DFT results

formula  symmetry  case  method  remark  result  experimental value
C1 K2 N2  No. 139  -  PBEsol  -  theoretical band gap Eg 2.31 eV  -
Mn1 Nb2 Te4  No. 12  parallel spin alignment  r²SCAN  -  cell volume per atom 25.0 Å³/atom  -
L12 Pt3Sn  Pm-3m  -  r2SCAN+SOC  -  cell volume per atom 16.3 Å³/atom  volume = 16.00 Å³/atom (diffraction)
Cd1 Pb3 S4  No. 123  -  revTPSS  doubtful: the gap is so narrow that the bands may be inverted  me* 0.34 m₀  -
α-CF4  C2/c  at 6 GPa  HSE06+D3  -  lattice parameter a 7.843 Å; b-axis length 3.848 Å; c-axis lattice parameter 7.485 Å; density 2.941 g cm⁻³; average nearest-neighbour interatomic distance 1.321 Å; smallest first-neighbour distance of carbon 1.320 Å  CF4 (C2/c): a = 8.435, b = 4.32, c = 8.48 Å (diffraction, on the paper's own axes)
Cs3 F6 Rh1  No. 225  -  r²SCAN  -  cell volume per atom 21.4 Å³/atom  -
Al5 Ni4 Ti1  No. 123  (001)-plane biaxial strain: -1%  SevenNet-0 (machine-learned potential)  -  cell volume per atom 12.8 Å³/atom  -
Ba1 Co3 O4  No. 65  -  PBEsol  -  density 5.480 g cm⁻³; average nearest-neighbour interatomic distance 1.964 Å; lattice parameter a 5.286 Å; b-axis length 10.70 Å; c-axis lattice parameter 4.054 Å; mean distance between the cobalt site and the 4 closest atoms 1.854 Å  -
ScCo2  Fd-3m  -  LDA  -  density of electronic states g(E) within roughly 0.2 eV on either side of the Fermi level 1.250 states/eV per atom; largest local spin magnetic moment μ_spin 0.000 μ_B  -
Ag1 Mn1 P1 Sr1  No. 129  -  r²SCAN  -  cell volume per atom 20.6 Å³/atom  -
Al3 Ni1 Pt2  No. 115  at 8 GPa  r²SCAN  -  ΔV/V0 -4.702 %  -
K4WO5  I4  +2% biaxial strain in the (110) plane  HSE06  -  cell volume per atom 18.5 Å³/atom  -
CdInGaGeN4  I-4  -  HSE06  -  lattice parameter a 4.835 Å; c-axis lattice parameter 8.991 Å; density 6.725 g cm⁻³; average nearest-neighbour interatomic distance 1.959 Å; smallest first-neighbour distance of nitrogen 1.862 Å; maximum first-shell bond length around nitrogen 2.249 Å  -
Au8Zn2Al  C2/m  -1% biaxial strain in the (100) plane  HSE06  -  theoretical band gap Eg 0.00 eV  -
KBa2BiO5  Immm  -1.5% biaxial strain in the (010) plane  LAK  -  theoretical band gap Eg 2.04 eV  -
S1 Sc6 Sn1 Te4  No. 12  -  HSE06  -  lowest optical phonon frequency at Γ (imaginary shown as negative) 64.41 cm^-1  -